DFT results

- SrPtO3 (space group Pnma): r²SCAN ρ 7.87 g/cm³, signed distance to the hull of all other phases (positive above) 12 meV per atom, crystal binding energy relative to isolated atoms 4.91 eV per atom
- rhombohedral cobalt monoselenide (space group R3m, #160): r²SCAN atomic volume 15.8 A^3/atom; vs experiment: CoSe (P63/mmc): volume 15.12 Å³/atom (diffraction)
- Mg5Zn21Ga2Se28 (space group Cm): r²SCANh formation energy -0.95 eV per atom
- tetragonal CaGa3Si (space group I4mm, #107): r²SCAN computed electronic band gap 0.00 eV
- Sc2BO (space group Cmcm), (111) surface: r²SCAN E_vac − E_F 2.83 eV
- monoclinic HfNNbO3 (space group P21, #4), (1 0 1) surface: r²SCAN surface formation energy 1.58 J/m2
- orthorhombic CrGaO5Si (space group Pnma, #62): HSE06, on the structure from r²SCAN optical dielectric constant 3.32
- monoclinic AlGaTe2 (space group Cm, #8): an optimally tuned hybrid with spin-orbit coupling computed electronic band gap 2.19 eV
- orthorhombic Ca2O4Ti (space group Pba2, #32): r²SCAN ρ 3.66 g/cm³, crystal binding energy relative to isolated atoms 6.25 eV per atom
- UFe2SiC (space group Cmcm): r²SCAN maximum on-site magnetic moment 1.87 Bohr magnetons, magnetisation μ_0M 0.00 T, magnitude of the spin polarization at the Fermi level 0.00 %, energy gain of the FM state over the most stable alternative spin configuration -32 meV per magnetic atom
- monoclinic cesium trichlorotitanate(III) (space group C2/m, #12): r²SCAN+U ρ 3.27 g/cm³, signed distance to the hull of all other phases (positive above) -79 meV per atom
- tetragonal AuTiW2 (space group P42/mmc, #131), (2 0 1) surface: r²SCAN surface formation energy 2.62 J/m2
- Ti2Mn3Ge (space group P63/mmc): r²SCAN formation energy -0.29 eV per atom
- tetragonal AlF4SSc (space group P4/mmm, #123), He at an interstitial site: r²SCAN He–host binding energy for a single guest atom -0.25 eV, volume change on inserting one He atom -10.9 Å^3, change in total magnetization of the cell upon insertion of one He atom 0.00 Bohr magnetons
- monoclinic O10TiV2W (space group P21, #4): r²SCAN+U ρ 3.81 g/cm³, signed distance to the hull of all other phases (positive above) 0 meV per atom
- SrIn14TcO24 (space group P-1): r²SCAN atomic volume 13.2 A^3/atom
- tetragonal MnO6Ti2 (space group P42/mnm, #136): r²SCAN+U formation energy -2.80 eV per atom
- triclinic H8Si12C4O23F2 (space group P1, #1): G0W0 with the Bethe-Salpeter equation (from r²SCAN) computed optical gap E_opt from G_0W_0 plus the Bethe-Salpeter equation 7.45 eV, lowest direct excitonic transition energy from G₀W₀ and the Bethe–Salpeter equation 7.49 eV, computed exciton binding energy included in the optical gap 0.66 eV
- orthorhombic AsCZr4 (space group Cmc21, #36), (0 1 0) surface: r²SCAN (remark: perhaps lowered by a distortion) surface formation energy 1.69 J/m2
- Hf7SnO16 (space group P1): r²SCAN atomic volume 11.6 A^3/atom
- tetragonal caesium tin iodide (space group P4/mbm, #127): r²SCAN+rVV10 formation energy -1.05 eV per atom
- hexagonal N6RbSc2Ti3 (space group P63/mmc, #194): r²SCAN modulus of rigidity 117 GPa, Young modulus 291 GPa
- orthorhombic beryllium aluminium oxide (space group Pnma, #62): r²SCAN (remark: without LO-TO splitting) highest phonon wavenumber at q = 0 (without LO–TO splitting) 974 cm⁻¹
- cubic C16Hf15W (space group Im-3m, #229): r²SCAN modulus of rigidity 205 GPa, Young modulus 485 GPa